Benchmark for CH6N6O (P21/c)

Volume: calculated: r2SCAN+rVV10 7.97 Å³/atom | experiment: 8.50 Å³/atom (298 K, diffraction)